Compound; Space group; System; experiment; Theory; Remark; net magnetization [μ_B/atom]
TaNbMoNi; #216; using the TaNbMoRh cell parameters; -; DFT (PBEsol); -; 0.00
WVS3Se; P3m1; +1.5% biaxial strain in the (0001) plane, other dimensions held; -; DFT (PBEsol); -; 0.13
Mo2Co3Pt; #187; -; -; r2SCAN-L; -; 0.61
In2MnSnS4; I-42m; -; -; N12; -; 0.00
inverse Heusler Fe2CoSi; #216; (001)-plane biaxial strain: +1.5%; unstrained Fe2CoSi (F-43m): saturation moment per atom = 1.22 μB (polycrystal, 5 K, SQUID magnetometry at 5 T); DFT (PBEsol); -; 1.22
Mn2RhB2; #65; -; -; vdW-DF-cx; -; 1.11
Cr2Pt3; I4/mmm; on the lattice of V2Pt3; -; r2SCAN+SOC; doubtful; 1.15
Sr2CoZnO2Se2; P3m1; -0.5% uniaxial strain along [11-20]; -; DFT (PBEsol); "not the ground state; doubtful: the k-mesh, or the interpolation on it, may be too coarse"; 0.37
CaFeBiHfO6; R3; -; -; MS-B86bl; not the ground state; 0.50
L21 NbCo2Al; -; -; saturation moment per atom = 0.338 μB (L2_1); HSE03; -; 0.52
VPd2Pt; #123; (100)-plane biaxial strain: -1.6%; -; HISS; doubtful: the cells may be in different spin or electronic states, so their differences needn't come from the stated change; 0.43
Ba2LaRuO6; #148; (0001)-plane biaxial strain: -1.5%; -; HSE06 hybrid DFT; not the ground state; 0.30
CeCuGe; #194; (0001)-plane biaxial strain: -1.6%; unstrained CeCuGe (P63/mmc): saturation moment per atom = 0.4 μB (powder, 4.2 K, magnetization to 35 T extrapolated to zero field); r2SCAN meta-GGA; -; 0.35
VSe2; #166; -; -; r2SCAN+D3(BJ)-ATM; -; 0.36
Ni2PtMn; #123; -; -; SCAN; -; 1.37
GdHBr2; #194; -; -; r2SCAN+D3(BJ); -; 1.75